First-principles data

With PBE+U, we obtain for monoclinic Ba2MnAs2O9 (space group No. 11) an atomic volume of 15.6 Å³ per atom. With DFT-PBEsol, we obtain for rhombohedral Al6TeO12 (space group No. 148) an atomic volume of 9.1 Å³ per atom. With PW91, we obtain for rhombohedral Sc2InGaO6 (space group No. 146) (+0.5% biaxial strain in the (0001) plane) an atomic volume of 11.9 Å³ per atom. Calculations on cubic K2InBiI6 (space group No. 225) (at 3 GPa) with DFT-PBEsol yield an atomic volume of 40.8 Å³ per atom. With DFT (LDA), we obtain for cubic La2RuAlO6 (space group No. 225) an atomic volume of 11.1 Å³ per atom. With DFT-PBEsol, we obtain for rhombohedral Pd2Ni5 (space group No. 166) (no spin) an atomic volume of 11.7 Å³ per atom. Calculations on tetragonal IrAl2 (space group No. 139) with DFT (LDA) yield an atomic volume of 13.9 Å³ per atom. With r2SCAN+rVV10, we obtain for zinc-blende indium(III) nitride an atomic volume of 15.5 Å³ per atom. Experimentally, InN (P63mc) has a volume of 15.39 Å³/atom (diffraction). With DFT-r2SCAN, we obtain for monoclinic NaLi2Bi3S6 (space group No. 12) an atomic volume of 22.4 Å³ per atom. With DFT-PBE, we obtain for trigonal TaSiGe2 (space group No. 156) an atomic volume of 23.3 Å³ per atom. Calculations on orthorhombic RhIrO4 (space group No. 65) (at 16 GPa) with DFT-PBEsol yield an atomic volume of 9.9 Å³ per atom. Calculations on AuGa2 (space group Fm-3m) with DFT-PBE yield an atomic volume of 19.9 Å³ per atom. As measured, AuGa2 (Fm-3m) has a volume of 18.57 Å³/atom (diffraction).